Calculations on rhombohedral Zn₃CdTe₃Se (R3m) with PET-OMAD-S (machine-learned potential) yield a formation energy from the elements of -0.44 eV/atom. Calculations on tetragonal WO₃ (100) (P4/ncc) (13.4 Å film) with PET-OMat-S (machine-learned potential) (remark: doubtful) yield a specific surface energy of 0.94 J m-2. With DFT (LDA), we obtain for Ga2AlN3 (P3m1) a calculated band gap of 2.33 eV. When Ga2AlN3 (alloy, P63mc) is measured, the band gap is 4.09 eV (film, photoluminescence peak). Calculations on cubic Al₃InN₄ (Pm3̄m) with PBE+D3 yield a mixing enthalpy with respect to Fm3̄m AlN and Fm3̄m InN of 270.7 meV per atom.